Calculated properties

crystal	symmetry	case	functional	remark	volume [Å³ per atom]	measured
ordered W0.5Mo0.5Se2	P-6m2, #187	(0001) in-plane biaxial strain of -1.6%	PBE+D3(BJ)	-	19	-
germanium monoselenide (GeSe)	P63/mmc, #194	-	LDA	-	21	GeSe (Pnma): volume = 22.57 Å³/atom (diffraction)
CsRbPtCl6	F-43m	at 4.5 GPa	LDA	-	22	-
Ta2MoHg	Fm-3m	-	PET-OMAD-S (machine-learned potential)	-	17	-
InGaAl2O6	Cm	+1.5% biaxial strain in the (010) plane	PBEsol	-	11	-
HfSnS4	Pmma, #51	-	PBE	-	26	-
TaInO2	P-6m2, #187	-	PW91	-	14	-
LaFePtGe2	I-4m2, #119	(001) in-plane biaxial strain of +3%	MACE-MPA-0 (machine-learned potential)	-	19	-
ordered SnZr0.5Ti0.5O3	Pmm2, #25	+3% uniaxial deformation along [001]	PBE	-	15	-
zinc blende gallium(III) arsenide	F-43m, #216	-	GFN1-xTB (tight binding)	-	24	volume = 22.59 Å³/atom (diffraction)
Ba2LaPO6	Fm-3m	-	WC	-	14	-
CrMoC2	R-3m, #166	(0001) in-plane biaxial strain of +2%	MACE-MPA-0 (machine-learned potential)	-	10	-
Cu2MnNiF7	Imma, #74	-	PBE+U	-	13	-
Nb4P2O	P-6m2	-	PBEsol	-	15	-
Zn2AsI	R3m	+2% biaxial strain in the (0001) plane	PBEsol	-	28	-
RbO	P-62m, #189	-	PET-OMat-S (machine-learned potential)	-	22	-
Na2O	Pn-3m	-	LDA+U	-	20	Na2O (Fm-3m): volume = 14.25 Å³/atom (diffraction)
GaCrP	P-62m, #189	-	PBEsol	-	13	-
TaCoSi2	Pmmm	-	PBE	doubtful: it relaxed to a cell whose proportions differ from the given one's by over 8%	13	-
GeSi3C3Sn	Pm	-0.75% uniaxial strain along [001]	PBE	-	14	-
PtMn	P4/mmm	+1% biaxial strain in the (110) plane	optB88-vdW	not the ground state	15	unstrained PtMn (P4/mmm): volume = 14.66 Å³/atom (diffraction)
CrMoN2	Pmma	-	PBEsol	doubtful: the cells may differ in a second way, such as a distortion that only some of them made, so their differences needn't come from the stated change	9	-
Cd3Se2Te	Immm, #71	-	PBE	-	25	-
4H-silicon carbide	P63mc, #186	(0001) in-plane biaxial strain of -2.4%	SevenNet-0 (machine-learned potential)	-	10	unstrained SiC (R3m): volume = 10.36 Å³/atom (diffraction)
La3FePbO8	Cmcm, #63	-	PBE+U	-	16	-
ordered BaZr0.5Ti0.5O3	Pmm2, #25	initial symmetry Pmm2	MACE-MPA-0+D3(BJ) (machine-learned potential)	-	14	-
ordered In0.4Ga0.2Al0.4Sb	Cm, #8	-	PBEsol	-	31	-
ordered Hf0.4Zr0.4Ti0.2N	R-3m, #166	-	PET-OMat-S (machine-learned potential)	-	11	-
chalcopyrite CuGaTe2	I-42d	-	r2SCAN+D3(BJ)-ATM	-	27	-
ordered ScIn0.5Ga0.5O3	P-6m2, #187	-	PBEsol	-	12	-
ordered Mg0.2Cd0.8Te	Imm2, #44	(010) in-plane biaxial strain of +3.6%	MACE-MPA-0 (machine-learned potential)	-	38	-
rock salt sodium bromide	-	(001) in-plane biaxial strain of +4.5%	PW91	-	29	unstrained NaBr (Fm-3m): volume = 26.64 Å³/atom (diffraction)